Task: estimate the LAK result for ZnTe (space group F-43m).
Answer: E_form -0.6 eV/atom
Experimentally, it has a formation enthalpy of -28.5 kcal/mol (298 K).

Task: estimate the DFT (r2SCAN) result for CoF2 (space group P4_2/mnm).
Answer: isotropic modulus of rigidity 34.5 GPa, Young's modulus (isotropic average) 94.3 GPa, Poisson's ratio (polycrystalline average) 0.368, c11 130 GPa, c12 113 GPa and c13 97.3 GPa
Experiment gives it a shear modulus of 39.22 GPa (rutile, 298 K, Hill average from single-crystal elastic constants, resonance) and a Poisson's ratio of 0.347 (rutile, 298 K, Hill average from single-crystal elastic constants, ultrasonic pulse).

Q: What does AM05 give for Nd2Te3 (space group Pnma)?
A: The V/N is 31 A^3/atom.
In experiments on it, the volume is 31.72 Å³/atom (153 K, diffraction).

Task: estimate the hybrid DFT (HSE06) result for beta-Ga2O3.
Answer: E_form -2.0 eV/atom
In experiments on it, the formation enthalpy is -259.9 kcal/mol (298 K).

Task: estimate the r²SCANh result for InBa3S4Cl (space group I4/mcm).
Answer: E_form -2.1 eV/atom

Task: estimate the PBE0 result for AlB2-type ZrB2 (space group P6/mmm).
Answer: c33 475 GPa, c44 277 GPa and c66 282 GPa
Measurements on it find a C33 of 436 GPa (single crystal, 300 K, rectangular parallelepiped resonance), a C44 of 248 GPa (hexagonal) and a C66 of 255.4 GPa (single crystal, 300 K, rectangular parallelepiped resonance).

Task: estimate the B3LYP result for Fe2SrAs2 (space group I4/mmm).
Answer: V/N 22 A^3/atom
In the lab, it shows a volume of 19.04 Å³/atom (diffraction).

Task: estimate the HSE06+D3 result for B2 CoTi (space group Pm-3m).
Answer: isotropic modulus of rigidity 116 GPa, Young's modulus (isotropic average) 283 GPa, Poisson's ratio (polycrystalline average) 0.221, c11 303 GPa, c12 102 GPa and c13 102 GPa
When CoTi (Pm-3m) is measured, the shear modulus is 54 GPa, the Young's modulus is 143 GPa, the C11 is 203 GPa (rectangular parallelepiped resonance) and the C12 is 129 GPa (rectangular parallelepiped resonance).

Task: estimate the rev-vdW-DF2 result for ThOSe (space group P4/nmm).
Answer: unit-cell parameter a 4.027 Å and c 7.055 Å
Measurements on it find a = 4.038, c = 7.03 Å (PbFCl type).

Q: What does DFT (PBEsol) give for RuO2 (space group P42/mnm) (remark: the same as without the splitting, since it is a metal in PBEsol)?
A: The highest Γ-point phonon frequency including LO-TO splitting is 715 cm-1.

Task: estimate the vdW-DF2 result for orthorhombic perovskite OsNaO3.
Answer: computed Eg 0.2 eV
Measurements on it find a band gap of 0.1 eV (extrapolated to 0 K, by optical conductivity).

Task: estimate the r²SCAN0 result for AuAgTe4 (space group P2/c).
Answer: bulk modulus B 32 GPa
Experiment gives it a bulk modulus of 41.1 GPa (low-pressure monoclinic P2/c, single crystal, 300 K, high-pressure XRD).

Task: estimate the hybrid DFT (HSE06) result for ZrSiO4 (space group I4_1/amd) (on the r2SCAN structure) (remark: on the structure from r²SCAN).
Answer: electronic dielectric constant 3.69
Measurements on ZrSiO4 (I41/amd) find an electronic permittivity of 3.84 (zircon, above 10^12 Hz).

Task: estimate the HSEsol result for CsCl-type TlI (space group Pm-3m) (remark: without LO-TO splitting).
Answer: highest-frequency Γ mode without LO–TO splitting 30 cm-1
Measurements on TlI (Pm-3m) find a zone-centre TO phonon of 53 cm⁻¹ (CsCl type, infrared absorption).

Task: estimate the HSE06+D3 result for B1 KI.
Answer: highest Γ-point phonon frequency including LO-TO splitting 149 cm-1 and Γ-point LO phonon wavenumber 149 cm-1
When it is measured, the zone-centre LO phonon is 138 cm⁻¹ (derived from TO frequency and measured dielectric constants, Lyddane-Sachs-Teller relation).

Q: What does PBE+D3 give for alpha-Zn3P2?
A: The E_form is -0.2 eV/atom.
Experimentally, it has a formation enthalpy of -160 kJ/mol (298 K, thermochemical tables).